GGA-PBEsol predicts that In3Al3N2P4 (#156) has a V/N of 19.3 Å3/atom. MACE-MPA-0 (machine-learned potential) predicts that Ti2Zr2MoC5 (#160) has a V/N of 11.4 Å3/atom. r²SCAN gives Ni2ZnGe (#225) a V/N of 11.8 Å3/atom. MACE-MPA-0 (machine-learned potential) gives Ge3NbO8 (#115) a V/N of 10.5 Å3/atom. MACE-MPA-0 (machine-learned potential) predicts that MgCdSn2Se4 (Cmmm) has a V/N of 25.2 Å3/atom. MACE-MPA-0 (machine-learned potential) predicts that Ge5OSe4 (#139) has a V/N of 21.8 Å3/atom. GGA-PBE predicts that In3ScO6 (R32) has a V/N of 13.0 Å3/atom. SevenNet-0 (machine-learned potential) predicts that MnCo3 (#166) has a V/N of 10.3 Å3/atom. MACE-MPA-0+D3(BJ) (machine-learned potential) gives GaAlAsSb (#156) (biaxially strained by -2% in the (0001) plane) a V/N of 24.8 Å3/atom. SCAN predicts that rock-salt LiBr (Fm-3m) has a V/N of 20.2 Å3/atom. Experimentally, it has a volume of 20.81 Å³/atom (diffraction). r2SCAN+rVV10 predicts that 2H-WSe2 (biaxially strained by +1% in the (0001) plane) has a V/N of 21.0 Å3/atom. In the lab, unstrained WSe2 (P63/mmc) shows a volume of 20.26 Å³/atom (diffraction). MACE-MPA-0 (machine-learned potential) predicts that Sr2ZnMoO6 (Fm-3m) (at 2 GPa) has a V/N of 12.8 Å3/atom. In experiments on Sr2ZnMoO6 (I4/m) at ambient pressure, the volume is 12.46 Å³/atom (diffraction). GGA-PBEsol gives InMnBr3 (#160) (remark: not the ground state) a V/N of 29.1 Å3/atom. GGA-PBEsol predicts that VO2 (#139) (biaxially strained by -0.5% in the (100) plane) has a V/N of 23.1 Å3/atom. In the lab, unstrained VO2 (P21/c) shows a volume of 9.79 Å³/atom (diffraction). GGA-PBE predicts that TiNbC2 (#123) has a V/N of 10.8 Å3/atom. PBE+D3(BJ) gives BiSb3Se6 (#160) a V/N of 26.7 Å3/atom. GGA-PBE gives MgCdSe2 (P3m1) (P3m1 order with 38% unlike pairs) a V/N of 28.3 Å3/atom. MS2 predicts that NiAl2 (P-3m1) (+0.5% biaxial strain in the (0001) plane) has a V/N of 13.5 Å3/atom. GGA-PBE gives ordered HgSe0.5Te0.5 (#156) a V/N of 34.2 Å3/atom. GGA-PBEsol predicts that Pt3Cd3Sn2 (#6) has a V/N of 19.1 Å3/atom. GGA-PBE gives Li3Ag (#225) a V/N of 16.9 Å3/atom. SCAN predicts that wurtzite BP (#186) has a V/N of 11.6 Å3/atom. In the lab, BP (F-43m) shows a volume of 11.77 Å³/atom (diffraction). PBE+U+SOC predicts that CaLaTi2O6 (#225) has a V/N of 12.1 Å3/atom. PET-OMat-S (machine-learned potential) gives epsilon-TiH2 (I4/mmm) (+1% biaxial strain in the (110) plane) a V/N of 7.2 Å3/atom. Experimentally, unstrained TiH2 (I4/mmm) has a volume of 7.25 Å³/atom (diffraction). r²SCAN predicts that MgZn3SSe3 (#6) (biaxially strained by -2% in the (001) plane) has a V/N of 22.3 Å3/atom. MACE-MPA-0 (machine-learned potential) predicts that Pb2HfSnO6 (#123) (2.5 GPa) has a V/N of 13.9 Å3/atom. SCAN gives TaNbAsP (#44) (biaxially strained by -1.2% in the (010) plane) a V/N of 16.2 Å3/atom. GGA-PBE gives rutile-type ZrO2 (biaxially strained by -2.25% in the (001) plane) a V/N of 12.6 Å3/atom. Experiment gives unstrained ZrO2 (P21/c) a volume of 11.73 Å³/atom (298 K, diffraction). GGA-PBE gives PbCdTe2 (#156) a V/N of 42.0 Å3/atom. GGA-PBE gives WN (P63mc) (at 8 GPa) a V/N of 11.5 Å3/atom. Experiment gives WN (P-6m2) at ambient pressure a volume of 10.23 Å³/atom (diffraction). PBEsol+D3(BJ) predicts that ordered Ba0.5Sr0.5O (#166) (biaxially strained by -3% in the (0001) plane) has a V/N of 17.5 Å3/atom. MACE-MPA-0 (machine-learned potential) predicts that ScLuO3 (R-3c) has a V/N of 13.5 Å3/atom.